Calculated properties

1. CdN$_{2}$H$_{5}$I [Cm, monoclinic]: HSE06 calculated minimum direct energy gap 3.03 eV
2. M-YTaO4 [C2/c]: HSE06 calculated minimum direct energy gap 5.87 eV; vs measured: band gap 5.0 eV (transmittance)
3. AlGaLu$_{2}$O$_{6}$ [Ibca, orthorhombic]: HSE06 calculated minimum direct energy gap 5.63 eV, mass density 7.79 g/cm^3, signed distance to the hull of all other phases (positive above) 38 meV/atom
4. FeBi$_{2}$LiS$_{5}$ [P2/m, monoclinic]: r²SCAN calculated minimum direct energy gap 1.07 eV
5. Sn$_{2}$MgF$_{6}$ [P2$_{1}$/c, monoclinic]: r²SCAN calculated minimum direct energy gap 4.20 eV
6. double perovskite barium manganese tungstate [Fm-3m, cubic]: r2SCAN+U calculated minimum direct energy gap 2.43 eV
7. Sr$_{2}$As$_{2}$O$_{2}$Se$_{3}$ [C2/c, monoclinic]: HSE06 calculated minimum direct energy gap 2.28 eV
8. BeGeAs2 [I-42d]: HSE06 calculated minimum direct energy gap 1.71 eV
9. TcNiO$_{3}$ [R3c, rhombohedral]: r2SCAN+U calculated minimum direct energy gap 1.66 eV
10. AlGaCdTe$_{4}$ [Pc, monoclinic]: HSE06 calculated minimum direct energy gap 2.35 eV
11. Ba2Hf3O8 [Cmmm]: r2SCANh calculated minimum direct energy gap 5.03 eV, mass density 8.37 g/cm^3, signed distance to the hull of all other phases (positive above) 34 meV/atom
12. HgSe (mercury(II) selenide) [I4/m, tetragonal]: HSE06 calculated minimum direct energy gap 2.08 eV; vs measured: HgSe (F-43m): band gap 0.0 eV (zero-gap material)
13. Tl$_{2}$CsF$_{7}$ [I4/mmm, tetragonal]: r²SCAN calculated minimum direct energy gap 1.94 eV
14. BaTeS$_{3}$ [Pnma, orthorhombic]: PBE calculated minimum direct energy gap 2.12 eV
15. GaZn$_{4}$RbAs$_{4}$ [I-4m2, tetragonal]: HSE06 calculated minimum direct energy gap 0.66 eV
16. CuAg$_{2}$TlTe$_{2}$ [C2/m, monoclinic]: HSE06 calculated minimum direct energy gap 0.70 eV
17. Fe$_{2}$MnSiN$_{4}$ [Pmn2$_{1}$, orthorhombic]: r²SCAN calculated minimum direct energy gap 1.04 eV
18. CrKCl$_{2}$ [C2/m, monoclinic]: HSE06 calculated minimum direct energy gap 3.22 eV
19. PtCs$_{2}$S$_{2}$ [Immm, orthorhombic]: PBE calculated minimum direct energy gap 1.58 eV
20. AuCsBr3 perovskite [I4/mmm]: PBE0 calculated minimum direct energy gap 2.22 eV, mass density 5.09 g/cm^3; vs measured: optical gap 1.6 eV (distorted perovskite, optical reflectivity)
21. Ga$_{2}$PdS$_{4}$ [Imma, orthorhombic]: HSE06 calculated minimum direct energy gap 0.56 eV
22. BiAl2I7 [P21/m]: HSE06 calculated minimum direct energy gap 1.34 eV
23. NaYMn2O6 [Pmc21]: HSE06 calculated minimum direct energy gap 2.70 eV
24. NiMgO$_{2}$ [P4/mmm, tetragonal]: HSE06+D3 calculated minimum direct energy gap 5.08 eV, mass density 5.38 g/cm^3
25. ZnS (zinc(II) sulfide) [Pm-3n, cubic]: r2SCANh calculated minimum direct energy gap 3.21 eV, mass density 3.32 g/cm^3, signed distance to the hull of all other phases (positive above) 147 meV/atom; vs measured: ZnS (α, hexagonal, P63mc): density 3.98 g/cm³; ZnS (β, zincblende, F-43m): band gap 3.84 eV
26. MnWO4 [I41/a]: r2SCAN+U calculated minimum direct energy gap 3.32 eV
27. LiI (lithium iodide) [F-43m, cubic]: HSE06 calculated minimum direct energy gap 5.08 eV, mass density 2.55 g/cm^3, signed distance to the hull of all other phases (positive above) 48 meV/atom; vs measured: LiI (NaCl structure, Fm-3m): band gap 6.1 eV, density 4.115 g/cm³
28. LuO(OH) [P21/m]: HSE06 calculated minimum direct energy gap 5.63 eV
29. Ba2SnWO6 [R3]: HSE06 calculated minimum direct energy gap 2.92 eV
30. (SF$_{3}$)(BF$_{4}$) (trifluorosulfonium tetrafluoroborate) [R3m, rhombohedral]: PBE+D3 calculated minimum direct energy gap 5.27 eV
31. ZnAsO2Br [P1]: HSE06+D3 calculated minimum direct energy gap 4.19 eV, mass density 4.50 g/cm^3, signed distance to the hull of all other phases (positive above) 27 meV/atom
32. Ca2(CN2)Te [C2/m]: HSE06 calculated minimum direct energy gap 2.93 eV